1. NbS2Cl2 in C2/m, no. 12, uniaxial strain ε = -1.6% along [100]: r2SCAN+D3(BJ) cell volume per atom 21.3 Å³ per atom; vs experimental value: unstrained NbS2Cl2 (C2/m): volume = 21.90 Å³/atom (diffraction)
2. MgPtO2 in R-3m, no. 166: MACE-MPA-0 (machine-learned potential) cell volume per atom 11.8 Å³ per atom
3. Tl8C4Te2SeS in R3m, +2% biaxial strain in the (11-20) plane: DFT (r2SCAN) cell volume per atom 26.4 Å³ per atom
4. WMo3S8 in Pmm2: PBE+D3(BJ) cell volume per atom 17.3 Å³ per atom
5. silicon(IV) oxide in C2, no. 5: CHGNet 0.3.0+D3(BJ) (machine-learned potential) cell volume per atom 17.1 Å³ per atom; vs experimental value: SiO2 (P3221): volume = 13.03 Å³/atom (diffraction)
6. Ba2AgSi3 in Fddd, no. 70, uniaxial strain ε = -2.4% along [001]: PET-OMat-S+D3(BJ) (machine-learned potential) cell volume per atom 25.5 Å³ per atom; vs experimental value: unstrained Ba2AgSi3 (Fddd): volume = 26.30 Å³/atom (diffraction)
7. InGaSSe in P-6m2, no. 187, uniaxial strain ε = -1% along [0001]: PBE+D3(BJ) cell volume per atom 25.1 Å³ per atom
8. LaHgGa in P-6m2, no. 187: DFT-PBE cell volume per atom 25.6 Å³ per atom
9. LiAlTe2 in R3m: PET-OMat-S (machine-learned potential) cell volume per atom 30.6 Å³ per atom
10. Y2VAs2O2 in P-6m2, no. 187, P = 2.5 GPa: DFT-PBE cell volume per atom 17.4 Å³ per atom
11. Li2CdPb in Fm-3m: DFT (LDA) cell volume per atom 18.0 Å³ per atom; vs experimental value: volume = 18.71 Å³/atom (diffraction)
12. LuPt2Si2 in I4/mmm, no. 139: DFT (r2SCAN) cell volume per atom 16.7 Å³ per atom; vs experimental value: volume = 16.67 Å³/atom (diffraction)
13. Co2PdNi in R-3m, -2% biaxial strain in the (0001) plane: MACE-MPA-0 (machine-learned potential) cell volume per atom 12.0 Å³ per atom
14. PdNi3Si4 in Pm, no. 6, (001) in-plane biaxial strain of -3%: PET-OMat-S (machine-learned potential) cell volume per atom 12.5 Å³ per atom
15. yttrium orthoscandate in R32, no. 155: vdW-DF-cx cell volume per atom 13.0 Å³ per atom
16. MgZn3S3Te in P3m1, no. 156, uniaxial strain ε = +1.5% along [11-20]: PBE+D3(BJ) cell volume per atom 22.8 Å³ per atom
17. Cd3Se2S in Imm2: DFT-PBE cell volume per atom 28.5 Å³ per atom
18. CoAlO3 in R-3, no. 148, P = 6 GPa: PET-MAD-S 1.6 (machine-learned potential) cell volume per atom 8.3 Å³ per atom
19. Ge5Sn in I-4m2, no. 119, uniaxial strain ε = +0.75% along [001]: DFT-PBE cell volume per atom 26.1 Å³ per atom
20. FeNiB in Ima2, no. 46: DFT-PBEsol cell volume per atom 8.6 Å³ per atom
21. LiMnRhO4 in Imma, -1% uniaxial strain along [100]: DFT-PBEsol cell volume per atom 10.1 Å³ per atom
22. PtAu in Imma, no. 74: RPBE cell volume per atom 17.2 Å³ per atom
23. hcp rhenium: DFT-PBEsol cell volume per atom 14.6 Å³ per atom; vs experimental value: volume = 14.71 Å³/atom (diffraction)
24. β-gallium mononitride, P = 8 GPa: GFN1-xTB (tight binding) cell volume per atom 12.0 Å³ per atom; vs experimental value: GaN (P63mc) at ambient pressure: volume = 11.52 Å³/atom (diffraction)